Simulation summary

* Sr2Pd2Ag in No. 71: DFT (r2SCAN) volume 24.4 Å³/atom
* Ag2GeS3 in No. 36: DFT-PBEsol volume 21.6 Å³/atom; vs experiment: volume = 22.06 Å³/atom (diffraction)
* La2RuPtSi6 in No. 38: hybrid DFT (HSE06) volume 18.0 Å³/atom
* Ti2RhPtGe2 in No. 187: PET-OMat-S (machine-learned potential) volume 15.3 Å³/atom
* WVC2 in No. 38: DFT (r2SCAN) volume 9.8 Å³/atom
* vacancy-ordered double perovskite cesium titanium(IV) bromide: hybrid DFT (HSE06) volume 36.6 Å³/atom
* hcp cadmium metal, -1.5% [11-20] uniaxial strain: MACE-MPA-0 (machine-learned potential) volume 23.0 Å³/atom; vs experiment: unstrained Cd (P63/mmc): volume = 21.59 Å³/atom (diffraction)
* InGaPSb in R3m: r²SCAN+rVV10 volume 27.0 Å³/atom
* Ti6C in No. 65: hybrid DFT (HSE06) volume 15.5 Å³/atom
* Ni6SiSb in No. 123: DFT (r2SCAN) volume 11.5 Å³/atom
* CdPb2SeTe2 in I-4m2: DFT-PBEsol volume 39.7 Å³/atom
* LaNi3Cu2 in No. 191: DFT (r2SCAN) volume 14.4 Å³/atom
* SnPb5Si2 in No. 82: PET-OMat-S (machine-learned potential) volume 36.0 Å³/atom
* TaMoRu3Pt3 in No. 187: r²SCAN+D3(BJ) volume 14.5 Å³/atom
* BaCaTe2 in No. 166: PET-MAD-S 1.6 (machine-learned potential) volume 37.8 Å³/atom
* TaCuZn2 in No. 123: PET-OMAD-S (machine-learned potential) volume 13.9 Å³/atom
* PbSi3CGe3 in No. 38, (010) biaxial strain, ε = +1.5%: hybrid DFT (HSE06) volume 19.4 Å³/atom
* CsNaLiTaS4 in I-4, at 1 GPa: AM05 volume 26.7 Å³/atom
* rhombohedral potassium niobium oxide in No. 160, (10-10) biaxial strain, ε = +0.5%: DFT-PBEsol volume 12.9 Å³/atom; vs experiment: unstrained KNbO3 (P4mm): volume = 12.98 Å³/atom (diffraction)
* YZr4O9 in No. 1, pressure: 7.5 GPa: DFT-PBEsol volume 11.6 Å³/atom
* MgY2Te4 in No. 166: r²SCAN+D3(BJ) volume 32.0 Å³/atom
* ZnCd2Hg3Te6 in P3m1: r²SCAN+rVV10+SOC volume 33.4 Å³/atom
* Y2NS in No. 160: DFT (r2SCAN) volume 17.9 Å³/atom
* MgCdO2 in No. 160, (0001) biaxial strain, ε = +1.2%: rVV10 volume 14.7 Å³/atom